compound & space group & case & theory & remark & largest spin moment on one atom [μB] & experiment \\
\hline
GeCrTe$_{3}$ & - & 2D sheet & RPBE & - & 3.527 & - \\
H$_{2}$CoO$_{2}$ & C2/m, No. 12 & - & r2SCAN+rVV10 & - & 2.583 & - \\
CuSnO$_{2}$ & - & 2D sheet & HSE06 hybrid DFT & - & 0.679 & - \\
Li$_{2}$MgMn$_{3}$O$_{8}$ & R$\bar{3}$m, No. 166 & - & r2SCAN meta-GGA & - & 2.537 & Li2MgMn3O8 (cation-ordered cubic spinel, P4332): ordered moment = 3 μB (powder, for Mn, 1.8 K, SQUID magnetisation isotherm up to 7 T) \\
TaVO5 & Pmm2 & N substituting for O (site 3 of 6), 10% N & r2SCAN meta-GGA & doubtful & 0.712 & - \\
Fe$_{3}$CoF$_{8}$ & Cmmm, No. 65 & - & PBE+U & - & 3.640 & - \\
Fe4Co & - & (100) film, about 11 Å thick ({211} on the underlying cubic axes), with Ru for the outermost Fe & DFT (PBEsol) & - & 2.554 & - \\
Ga4Al3As7 & Cm & neutral Ga vacancy (site 3 of 4), 42-atom cell & DFT (PBE) & - & 0.117 & - \\
NaCrSe$_{2}$ & R$\bar{3}$m, No. 166 & - & r2SCAN meta-GGA & - & 3.174 & ordered moment = 2.3 μB (for Cr, neutron diffraction) \\
MnBi$_{2}$Se$_{2}$Te$_{2}$ & R3m, No. 160 & 2D sheet, 1 ML & DFT-LDA & - & 4.429 & - \\
Bi$_{2}$ScFeO$_{6}$ & R3, No. 146 & - & SCAN & - & 4.100 & - \\
MnSbSe2I & C2/m & - & DFT-LDA & - & 4.607 & - \\
BC31 & - & sheet & DFT (PBEsol) & doubtful & 0.016 & - \\
HfSnSiGeO8 & Imm2 & Bi substituting for Sn, 1 in 4 & r2SCAN meta-GGA & - & 0.151 & - \\
RbGdSe$_{2}$ & R$\bar{3}$m, No. 166 & - & DFT (PBEsol) & - & 6.775 & - \\
CrF$_{3}$ & R$\bar{3}$c, No. 167 & - & DFT (PBEsol) & - & 2.364 & ordered moment = 3 μB (rhombohedral VF3 type, for Cr, neutron diffraction) \\